formula & space group & system & method & V/N [A^3/atom] & experiment \\
\hline
trigonal SnGe9Si2 & No. 156 & - & CHGNet 0.3.0 (machine-learned potential) & 24 & - \\
orthorhombic WMoN2 & No. 26 & - & PET-MAD-S 1.6 (machine-learned potential) & 10 & - \\
monoclinic Pb2Ge2Se3Te3 & No. 8 & +3% (001) biaxial strain & DFT-LDA & 26 & - \\
Mg2CdZnO4 & Pmm2 & - & MACE-MPA-0 (machine-learned potential) & 11 & - \\
ZrN & P63/mmc & -0.5% uniaxial strain along [0001] & r²SCAN & 13 & unstrained ZrN (Fm-3m): volume = 11.99 Å³/atom (diffraction) \\
orthorhombic Ru11Pt & No. 25 & -0.75% uniaxial deformation along [100] & GFN1-xTB (tight binding) & 14 & - \\
tetragonal CrN & No. 139 & - & r²SCAN & 9 & CrN (Fm-3m): volume = 8.92 Å³/atom (diffraction) \\
CdGa2O4 spinel & - & - & r²SCAN & 12 & - \\
trigonal TiSi3C4 & No. 156 & - & GGA-PBEsol & 11 & - \\
monoclinic Hf3SnSe8 & No. 12 & - & DFT-LDA & 24 & - \\
tetragonal Be12Pt & No. 139 & - & GGA-PBEsol & 8 & - \\
6H-SiC & - & +3% uniaxial deformation along [0001] & GGA-PBEsol & 11 & unstrained SiC (6-layer polytype, P63mc): volume = 10.36 Å³/atom (diffraction) \\